DFT results

| crystal | symmetry | case | functional | result | observed |
|---|---|---|---|---|---|
| monoclinic bismuth nickel oxide Bi4Ni2O9 | P21/c | - | r2SCAN+U | bulk modulus 114 GPa | - |
| rhombohedral PbBiAsS | R3m | - | rev-vdW-DF2 | density 7.87 g/cm³; energy above competing phases 37 meV/atom | - |
| tetragonal Cu2SeS | P-4m2 | - | r2SCAN+rVV10 | plasma frequency along a 5.49 eV; plasma frequency along b 5.49 eV; plasma frequency along c 4.67 eV; highest plasma frequency of any direction 5.49 eV | - |
| orthorhombic Ba2GeP2N6 | C2221 | - | HSE06 hybrid DFT | calculated band gap 4.5 eV | - |
| hexagonal scandium zinc boride Sc3ZnB4 | P-6m2 | - | r2SCAN meta-GGA | volume 13 Å³/atom | - |
| monoclinic gallium vanadium oxide Ga4V2O11 | P21/c | - | r2SCAN meta-GGA | electronic permittivity 3.80; lowest optical vibration at Γ -45 cm⁻¹; highest vibration at Γ, with the longitudinal shift 1037 cm⁻¹ | - |
| orthorhombic Sr3Mg2CdZn3Sb6 | Pnma | - | r2SCAN meta-GGA | shear modulus 15 GPa; Young's modulus 40 GPa | - |
| α-quartz-type aluminium phosphate | - | - | r2SCAN meta-GGA | magnetic moment 0.0 μB/atom | - |
| Cs2RbInBiAs | Ima2 | temperature: 300 | r2SCAN+rVV10 | lattice thermal conductivity in its best direction at 300 K by the Boltzmann equation in r2SCAN 0.48 W/(m K); mean lattice thermal conductivity with one isotope of each element at 300 K by the Boltzmann equation in r2SCAN 0.35 W/(m K); share of the heat-carrying phonons' scattering that is by four-phonon collisions at 300 K by the Boltzmann equation in r2SCAN 18.1 %; free path beyond which half of the heat is carried at 300 K by the Boltzmann equation in r2SCAN 11.0 nm; lattice thermal conductivity along a at 300 K by the Boltzmann equation in r2SCAN 0.48 W/(m K); lattice thermal conductivity along b at 300 K by the Boltzmann equation in r2SCAN 0.24 W/(m K) | - |
| monoclinic SrBiScHfO6 | Pc | - | r2SCAN meta-GGA | density 7.52 g/cm³; energy above competing phases 34 meV/atom; cohesive energy 6.23 eV/atom | - |
| monoclinic arsenic(V) oxide | C2/c | - | HSE06 hybrid DFT | volume 11 Å³/atom | As2O5 (P212121): volume = 12.07 Å³/atom (diffraction) |
| rhombohedral chromium titanium nitride CrTiN2 | R-3m | - | r2SCAN meta-GGA | density 5.79 g/cm³; energy above competing phases 29 meV/atom; cohesive energy 5.81 eV/atom; states at Fermi level 0.25 per eV per atom | - |
| (110) sillenite-type bismuth silicon oxide surface | - | - | r2SCAN meta-GGA | ionization potential 5.6 eV | - |
| Lu3BiMo2O12 | P-1 | - | r2SCAN+U | density 8.14 g/cm³; energy above competing phases -16 meV/atom | - |
| monoclinic yttrium titanium tantalate | P21/c | - | r2SCANh | volume 12 Å³/atom | - |
| monoclinic silicon dioxide | P21 | - | r2SCAN meta-GGA | magnetic moment 0.3 μB/atom | - |